DFT results

[DFT-r2SCAN] Pd2CuAl (space group Fm-3m): volume = 14 Å³ per atom
[r2SCAN+rVV10] Cu2HgSiTe4 (space group P-42m): volume = 28 Å³ per atom
[DFT-r2SCAN] DySb (space group Fm-3m): volume = 30 Å³ per atom; vs expt.: volume 29.12 Å³/atom (diffraction)
[DFT-r2SCAN] LiRu3Al4 (space group Pmmm): volume = 13 Å³ per atom